Calculated properties

In experiments on FePO4 (Pnma), the ordered moment is 4.15 μB (for Fe, at 2 K, by neutron diffraction, on a powder). With DFT (r2SCAN), we obtain for FePO4 (P6422) a largest atomic moment of 3.76 μB, a magnetisation of 0.00 T and a lead of parallel spins over the best other order of -36 meV per magnetic atom.